DFT results

- In3Al2GaAs3Sb3 in P31m: HSE volume 29 Å3/atom
- BaSrBi2O5 in Pnma: GGA-PBEsol volume 20 Å3/atom
- ordered Ba0.5Ca1.5SrFeO6 in P-4: r²SCAN volume 14 Å3/atom
- VOF in P4_12_12: HSE volume 11 Å3/atom
- In6Ga2PtO8 in Fm-3m: HISS+SOC volume 14 Å3/atom
- NbSi in P2_13: PET-MAD-S 1.6 (machine-learned potential) volume 16 Å3/atom
- Cu4Si2Te5Se in P1: GGA-PBEsol volume 25 Å3/atom
- ScBiS3 in P2_1/m: HSE volume 26 Å3/atom
- Ca2Pb3As3O12Cl in P63/m: DFT-LDA volume 15 Å3/atom; vs experimental value: volume = 15.23 Å³/atom (diffraction)
- HfZr2N in Immm: r2SCAN+SOC volume 18 Å3/atom
- Ir2Rh3 in P2_1/m: r²SCAN volume 14 Å3/atom
- LuFe2Si2 in I4/mmm: GGA-PBEsol volume 14 Å3/atom
- Ti2NbIn in Fm-3m: r2SCAN+rVV10 volume 18 Å3/atom
- HfNi5 in F-43m: HSE volume 12 Å3/atom
- rock-salt CdTe in Fm-3m: TM volume 27 Å3/atom; vs experimental value: CdTe (F-43m): volume = 34.01 Å³/atom (diffraction)
- Cu4Al4S4TeSe3 in Pm: r²SCAN volume 21 Å3/atom
- Hf5ZrN6 in P-6: r²SCAN volume 13 Å3/atom
- MgZrSb in P4/nmm: SevenNet-0 (machine-learned potential) volume 24 Å3/atom
- Mg2TiCuZn2CdSi2 in Amm2: SG4 volume 16 Å3/atom
- KRhF6 in R-3: SevenNet-l3i5 (machine-learned potential) volume 15 Å3/atom
- B19 MoRh: GGA-PBEsol volume 14 Å3/atom
- CsNiCl3-type RbCoCl3: r²SCAN volume 25 Å3/atom
- Li3WO3F3 in R3: PET-MAD-S 1.6 (machine-learned potential) volume 10 Å3/atom
- ordered MgBr0.5I1.5 in Pm: DFT-LDA volume 31 Å3/atom
- ordered Cs2Sr0.5Ca0.5MgBi2 in I-42m: r²SCAN volume 43 Å3/atom
- ordered Mg0.4Cd0.2Hg0.4Te in C222: r²SCAN volume 35 Å3/atom
- ordered Sn0.1Ge0.1Si0.8 in Cm: GGA-PBEsol volume 21 Å3/atom
- Sc6FeZn5 in Immm: r²SCAN volume 18 Å3/atom
- SrCaGeO4 in Cmcm: HSE volume 12 Å3/atom
- GaSn2As in I-42d: BEEF-vdW volume 31 Å3/atom
- Ru4Ni in Immm: r²SCAN volume 13 Å3/atom
- Ca6Sc2N2BiSb3 in C2: GAM volume 26 Å3/atom